First-principles data

Cu2TeSe [P-6m2], -3% biaxial strain in the (0001) plane by revPBE (remark: without LO-TO splitting) → highest phonon wavenumber at q = 0 (without LO–TO splitting) 155 cm⁻¹
CaS4Zn3 [Amm2] by DFT-PBE (remark: without LO-TO splitting) → highest phonon wavenumber at q = 0 (without LO–TO splitting) 347 cm⁻¹
Al2PAs [R3m], +2.4% biaxial strain in the (0001) plane, other dimensions held by GFN1-xTB (tight binding) (remark: without LO-TO splitting) → highest phonon wavenumber at q = 0 (without LO–TO splitting) 372 cm⁻¹
α-molybdenum disilicide [I4/mmm] by PET-OMAD-S (machine-learned potential) (remark: without LO-TO splitting) → highest phonon wavenumber at q = 0 (without LO–TO splitting) 411 cm⁻¹ [measured: highest zone-centre phonon = 440 cm⁻¹ (Raman scattering)]
SeTeZn2 [P3m1], biaxial ε∥ = +2%, (0001) plane by Stillinger-Weber (force field) (remark: without LO-TO splitting) → highest phonon wavenumber at q = 0 (without LO–TO splitting) 306 cm⁻¹
silicon-III, biaxial ε∥ = +1%, (001) plane by EDIP (force field) (remark: without LO-TO splitting) → highest phonon wavenumber at q = 0 (without LO–TO splitting) 560 cm⁻¹ [measured: unstrained Si (Fd-3m): highest zone-centre phonon = 520 cm⁻¹ (Raman scattering)]
P (phosphorus) [Cmce], (010) biaxial strain, ε∥ = +1%, ε⊥ = 0 by PBE+D3(BJ) (remark: without LO-TO splitting) → highest phonon wavenumber at q = 0 (without LO–TO splitting) 454 cm⁻¹ [measured: unstrained P (orthorhombic A17 black phosphorus, Cmce): highest zone-centre phonon = 467 cm⁻¹ (Raman)]
In4TeSeS2 [P3m1] by PET-MAD-S 1.6+D3(BJ) (machine-learned potential) (remark: without LO-TO splitting) → highest phonon wavenumber at q = 0 (without LO–TO splitting) 272 cm⁻¹
CdHgSSe [P3m1], +0.75% uniaxial strain along [11-20] by PET-OMat-S (machine-learned potential) (remark: without LO-TO splitting) → highest phonon wavenumber at q = 0 (without LO–TO splitting) 230 cm⁻¹
CuPt-ordered AsGa2P [R3m] by DFT-PBE (remark: without LO-TO splitting) → highest phonon wavenumber at q = 0 (without LO–TO splitting) 344 cm⁻¹
SiGe9 [Imm2] by PET-OMat-S (machine-learned potential) (remark: without LO-TO splitting) → highest phonon wavenumber at q = 0 (without LO–TO splitting) 371 cm⁻¹
MoO6W [P21/m] by PET-MAD-S 1.6 (machine-learned potential) (remark: without LO-TO splitting) → highest phonon wavenumber at q = 0 (without LO–TO splitting) 1009 cm⁻¹
Ge2BiSbTe5 [R3m] by DFT (LDA) (remark: without LO-TO splitting) → highest phonon wavenumber at q = 0 (without LO–TO splitting) 186 cm⁻¹
CdHgSTe [P3m1], -0.8% biaxial strain in the (0001) plane by DFT-PBE (remark: without LO-TO splitting) → highest phonon wavenumber at q = 0 (without LO–TO splitting) 240 cm⁻¹
C2GaNb [P63mc], biaxial ε∥ = -1.5%, (11-20) plane by DFT-PBEsol (remark: without LO-TO splitting) → highest phonon wavenumber at q = 0 (without LO–TO splitting) 775 cm⁻¹
Cd3S2Te [P3m1], biaxial ε∥ = -2%, (0001) plane by CHGNet 0.3.0 (machine-learned potential) (remark: without LO-TO splitting) → highest phonon wavenumber at q = 0 (without LO–TO splitting) 214 cm⁻¹
BaCaO6TiZr [F-43m] by rigid-ion Morse (force field) (remark: without LO-TO splitting) → highest phonon wavenumber at q = 0 (without LO–TO splitting) 919 cm⁻¹
2H β-gallium(II) selenide, strained +2.25% in shear between [1-100] and [0001] by PBE+D3(BJ) (remark: without LO-TO splitting) → highest phonon wavenumber at q = 0 (without LO–TO splitting) 303 cm⁻¹ [measured: unstrained GaSe (hexagonal layered (beta), P63/mmc): highest zone-centre phonon = 306.4 cm⁻¹ (single crystal, Raman scattering)]
BaCd4MgSb4 [P2/m] by DFT-PBE (remark: without LO-TO splitting) → highest phonon wavenumber at q = 0 (without LO–TO splitting) 155 cm⁻¹
RbS2Y [R-3m], biaxial ε∥ = -1%, (11-20) plane by DFT-PBEsol (remark: without LO-TO splitting) → highest phonon wavenumber at q = 0 (without LO–TO splitting) 275 cm⁻¹
H2ScTa [Pmmm] by DFT-PBE (remark: without LO-TO splitting) → highest phonon wavenumber at q = 0 (without LO–TO splitting) 1447 cm⁻¹
CuAu-I ordered As2GaIn by DFT (LDA) (remark: without LO-TO splitting) → highest phonon wavenumber at q = 0 (without LO–TO splitting) 248 cm⁻¹
InGaSb2 [P3m1] by DFT-PBEsol (remark: without LO-TO splitting) → highest phonon wavenumber at q = 0 (without LO–TO splitting) 204 cm⁻¹
wurtzite indium(III) antimonide by BLYP (remark: without LO-TO splitting) → highest phonon wavenumber at q = 0 (without LO–TO splitting) 154 cm⁻¹ [measured: InSb (F-43m): highest zone-centre phonon = 179.5 cm⁻¹ (300 K, THz-TDS and far-FTIR reflectivity)]
WSSe, sheet, -0.8% biaxial strain in its plane by GFN1-xTB (tight binding) (remark: without LO-TO splitting) → highest phonon wavenumber at q = 0 (without LO–TO splitting) 426 cm⁻¹
Hf2O6Ti [Immm] by DFT-PBE (remark: without LO-TO splitting) → highest phonon wavenumber at q = 0 (without LO–TO splitting) 657 cm⁻¹
tetragonal BTO [P4mm], 4 GPa by DFT-PBEsol (remark: without LO-TO splitting) → highest phonon wavenumber at q = 0 (without LO–TO splitting) 509 cm⁻¹ [measured: BaTiO3 (P4mm) at ambient pressure: highest zone-centre phonon = 515 cm⁻¹ (single crystal, Raman)]
CdSeTe3Zn3 [Pmm2] by MACE-MPA-0 (machine-learned potential) (remark: without LO-TO splitting) → highest phonon wavenumber at q = 0 (without LO–TO splitting) 184 cm⁻¹
MgCu2-type Al2Sc by DFT (r2SCAN) (remark: without LO-TO splitting) → highest phonon wavenumber at q = 0 (without LO–TO splitting) 473 cm⁻¹
CaF2-type cobalt disilicide by PET-MAD-S 1.6 (machine-learned potential) (remark: without LO-TO splitting) → highest phonon wavenumber at q = 0 (without LO–TO splitting) 305 cm⁻¹
MgSiN2 (magnesium silicon nitride) [R3m], biaxial ε∥ = -1.5%, (0001) plane by DFT-PBE (remark: without LO-TO splitting) → highest phonon wavenumber at q = 0 (without LO–TO splitting) 1045 cm⁻¹ [measured: unstrained MgSiN2 (wurtzite-derived orthorhombic, Pna21): highest zone-centre phonon = 1026 cm⁻¹ (powder, Raman)]
HgTe2Zn [P-4m2], biaxial ε∥ = +3%, (110) plane by Stillinger-Weber (force field) (remark: without LO-TO splitting) → highest phonon wavenumber at q = 0 (without LO–TO splitting) 257 cm⁻¹